Computed values

ordered Ti2Te2.5S0.5 [C2/m] | r2SCAN meta-GGA | crystallographic density Dx 6.077 g/cm3 | mean nearest-neighbour (NN) spacing 2.586 Å | lattice constant a 16.87 Å | length of lattice vector b 3.705 Å | c-axis length 7.713 Å | lattice parameter β (conventional cell) 102.5 °
As2S3 [P-1] | PET-MAD-S 1.6+D3(BJ) (machine-learned potential) | volume 24.7 A^3/atom; vs experiment: volume = 24.42 Å³/atom (diffraction)
Au7Al [Fm-3m] | DFT-LDA | density of states within about 0.2 eV of the Fermi energy 0.307 states/eV per atom
ZrNbGa [I4/mmm], uniaxially strained by +1% along [110] | mBEEF | density of states within about 0.2 eV of the Fermi energy 0.833 states/eV per atom
Hf3P4 [C2/m] | PET-MAD-S 1.6 (machine-learned potential) (remark: without LO-TO splitting) | maximum zone-center phonon frequency (no LO-TO splitting) 404 cm^-1
Cs2N3I [P4/mbm], lattice parameters set to Cs2N3Br values | SevenNet-0 (machine-learned potential) | shear modulus (VRH average) 8.12 GPa | polycrystalline Young's modulus (Hill) 20.50 GPa | C11 26.63 GPa | C12 9.03 GPa | C13 8.97 GPa | C33 22.15 GPa
CsKTeSe [P3m1], ε = +2.4% along [11-20], all other strain components zero | SCAN | me* 0.37 m₀
Ag2S3 [R-3m] | r2SCAN+D3(BJ)-ATM+SOC | volume 17.6 A^3/atom